Simulation summary

Crystal  Symmetry  System  Method  Remark  Result  expt.
CoNi intermetallic  R-3m, no. 166  neutral Co_Ni, cell size N_atoms = 32  r²SCAN  -  mean density of states in a window of roughly ±0.4 eV centred on EF 0.986 states/eV per atom; DOS spin polarization near EF -75.62 %; total spin magnetic moment of the cell 41.62 Bohr magnetons; maximum site-projected spin moment 1.940 Bohr magnetons  -
Pb3ZrTi2O9 (lead zirconium titanium oxide)  Pmm2, no. 25  Ag_Pb (site 2 of 2), substituted fraction x = 1/6  GGA-PBEsol  -  substitutional energy 3.52 eV  -
RuCuAl4  P4/nmm  (100) surface, 10.3 Å film  PBE+rVV10L  -  mean density of states in a window of roughly ±0.2 eV centred on EF 0.463 states/eV per atom  -
chalcopyrite AgGaSe2  I-42d  (110) surface, 8.4 Å film  SevenNet-l3i5 (machine-learned potential)  -  surface energy 0.28 J/m2  -
InGaPAs(11-20)  R3m, no. 160  8.1 Å slab  PW91  -  IP 5.03 eV  -
InGa4P3As2(010)  Cm, no. 8  7.9 Å slab  GGA-PBEsol  -  CBM depth below vacuum 4.09 eV  -
BiSb3Se4Te2  -  sheet  r2SCAN+D3(BJ)  -  theoretical widest band gap in the vicinity of the Fermi level 1.112 eV; theoretical ε(lowest unoccupied) − ε(highest occupied) 1.112 eV  -
In2AlAs2Sb(010)  Imm2, no. 44  6.4 Å slab  LDA  -  surface energy 0.70 J/m2  -
FeCo3PtNi3 intermetallic  P-4m2, no. 115  -  GGA-PBEsol  -  volume per atom 11.1 Å³/atom  -
Sb2SeTe2  R3m, no. 160  two-dimensional crystal, 2-layer-thick film  PBE+D3  doubtful  IP 4.45 eV  -
Pb2TiSnO6 (lead titanium tin oxide)  I4mm, no. 107  F_O (next to 1 Sn), dopant: F, 16.7%  PW91  -  total spin magnetic moment of the cell 1 Bohr magnetons; maximum site-projected spin moment 0.228 Bohr magnetons  -
Ga4Ta3NbO16 (gallium tantalum niobium oxide)  I-42m, no. 121  -  GGA-PBEsol  -  CBM effective mass 0.56 m₀  -
TiO2 (titanium oxide)  -  slab cut parallel to the (001) plane, roughly 9 angstroms thick  LDA  -  CBM depth below vacuum 4.18 eV  -
GaF3 (gallium fluoride)  R-3c, no. 167  (10-10) facet, 4.3 Å slab  GGA-PBEsol  -  IP 9.92 eV  -
orthorhombic GeS  Pnma, no. 62  two-dimensional crystal, 3-layer-thick film  revPBE  -  theoretical E_gap 1.38 eV  GeS (Pnma): band gap 1.6 eV (nanostructure, 60 layers, absorption edge)
HfZrO4 (hafnium zirconium oxide)  Pmmn, no. 59  -  PBE0@PBE  -  theoretical E_gap 6.95 eV  -